First-principles data

In the lab, U2O5 (Pnma) shows a volume of 16.04 Å³/atom (diffraction). We ran r2SCAN on diuranium pentoxide [P63/mmc] and found that its atomic volume is 12.0 Å^3/atom.
When BaCu2Ge2 [C2/m] is calculated with r2SCAN, the atomic volume is 21.7 Å^3/atom.